Calculated properties

C$_{15}$H$_{14}$F$_{2}$N$_{2}$O in P2$_{1}$2$_{1}$2
functional: hybrid DFT (HSE06)
calculated band gap: 4.72 eV

RbCu$_{2}$MnCl$_{8}$ in P$\bar{1}$
functional: hybrid DFT (HSE06)
calculated band gap: 1.65 eV

CsIn(CO$_{3}$)$_{2}$ in R$\bar{3}$
functional: hybrid DFT (HSE06)
calculated band gap: 5.29 eV

LaYSe2 in P4/mmm
functional: hybrid DFT (HSE06)
calculated band gap: 0.00 eV

A-type Dy$_{2}$O$_{3}$
functional: hybrid DFT (HSE06)
remark: 4f levels left out
calculated band gap: 5.75 eV
experimental value: Dy2O3 (Ia-3): band gap = 5.0 eV

BaCuMgTe$_{3}$ in Cmcm
functional: hybrid DFT (HSE06)
calculated band gap: 0.00 eV

Rb2Ag2ThSe4 in C2/m
functional: r2SCAN+rVV10
calculated band gap: 1.53 eV

spinel MnRh$_{2}$O$_{4}$
functional: hybrid DFT (HSE06)
calculated band gap: 2.74 eV

NaGd(NH2)4 in C2/c
functional: hybrid DFT (HSE06)
calculated band gap: 4.30 eV

CsHg$_{2}$InBr$_{4}$ in P1
functional: hybrid DFT (HSE06)
calculated band gap: 2.91 eV

HgS in Fddd
functional: r2SCAN+rVV10
calculated band gap: 0.66 eV
experimental value: HgS (trigonal): band gap = 2.0 eV (approximate value)

Cs$_{5}$Tl$_{9}$ in P$\bar{6}$2m
functional: hybrid DFT (HSE06)
calculated band gap: 0.00 eV

K$_{2}$CuSb in Cmcm
functional: hybrid DFT (HSE06)
calculated band gap: 1.76 eV

CuSbTe in P2$_{1}$3
functional: hybrid DFT (HSE06)
calculated band gap: 0.00 eV

Cu$_{3}$(PO$_{4}$)$_{2}$·H$_{2}$O in C2/c
functional: hybrid DFT (HSE06)
calculated band gap: 3.72 eV

Sc2NpPuO8 in Cmmm
functional: hybrid DFT (HSE06)
calculated band gap: 2.70 eV

Rb$_{2}$CeU$_{2}$Se$_{6}$ in C2/m
functional: hybrid DFT (HSE06)
calculated band gap: 0.82 eV

Rb$_{2}$Sc$_{2}$NpTe$_{6}$ in C2/m
functional: hybrid DFT (HSE06)
calculated band gap: 1.40 eV

Ba$_{2}$As$_{2}$TeO$_{9}$ in P$\bar{1}$
functional: hybrid DFT (HSE06)
calculated band gap: 5.14 eV

NaBi₂US₆ in R3
functional: hybrid DFT (HSE06)
calculated band gap: 2.08 eV

zircon-type ScPO$_{4}$ in I4$_{1}$/amd
functional: GW (G0W0 from r2SCAN)
calculated band gap: 8.01 eV
experimental value: band gap = 7.2 eV

Cs$_{2}$Li$_{2}$HfS$_{4}$ in C2/m
functional: DFT (r2SCAN)
calculated band gap: 1.90 eV

Hf$_{3}$O$_{3}$N$_{2}$ in Cm
functional: GW (G0W0 from r2SCAN)
calculated band gap: 4.81 eV

Yb$_{3}$AuO$_{6}$ in P$\bar{1}$
functional: DFT (r2SCAN)
calculated band gap: 0.51 eV

Rb$_{2}$Ag(SCN)$_{3}$ in P2$_{1}$/c
functional: hybrid DFT (HSE06)
calculated band gap: 4.28 eV

Cs$_{3}$SmU$_{2}$S$_{6}$ in C2/m
functional: hybrid DFT (HSE06)
remark: 4f levels left out
calculated band gap: 0.36 eV

SrCa2Ir in Pnma
functional: DFT (r2SCAN)
calculated band gap: 0.00 eV

CaGeO$_{3}$ in C2/c
functional: DFT (r2SCAN)
calculated band gap: 3.99 eV

LiCdZnF$_{6}$ in P4$_{2}$nm
functional: hybrid DFT (HSE06)
calculated band gap: 0.00 eV

CaMn$_{2}$Cl$_{6}$ in C2/m
functional: hybrid DFT (HSE06)
calculated band gap: 4.91 eV

YOsRhSi$_{2}$ in I$\bar{4}$m2
functional: hybrid DFT (HSE06)
calculated band gap: 0.00 eV

NaPbP3O9 in P-1
functional: hybrid DFT (HSE06)
calculated band gap: 6.15 eV